Computed values

formula & space group & case & functional & result & measured \\
\hline
SiO2 & P6322 & +2.4% uniaxial strain along [0001] & B1WC & volume 16.1 A^3/atom & unstrained SiO2 (P3221): volume = 12.56 Å³/atom (298 K, diffraction) \\
MgCu2SiS2Se2 & Fmm2 & - & RS-DDH & computed direct band gap 2.447 eV & - \\
tetragonal MgMnSn & P4/nmm & - & PET-OMat-S (machine-learned potential) & minimum optical phonon frequency ω_min at the Γ point (imaginary modes negative) 78.15 cm-1 & - \\
tetragonal V₈Au & I4/mmm & +1% (001) biaxial strain & PET-OMat-S (machine-learned potential) & minimum optical phonon frequency ω_min at the Γ point (imaginary modes negative) 102.6 cm-1 & - \\
tetragonal CsZnTlF₄ & I4mm & - & optB88-vdW & volume 18.3 A^3/atom & - \\
orthorhombic In₃SbTe₂ & Immm & under 2 GPa pressure & r2SCAN+SOC & density of states within about 0.2 eV of the Fermi energy 0.268 states/eV per atom & - \\
cubic Au₆InSn & Fm3̄m & - & HSE06 hybrid DFT & computed energy band gap 0.00 eV & - \\
LuCu2 & Fd-3m & - & SevenNet-l3i5 (machine-learned potential) & bulk modulus 91 GPa & - \\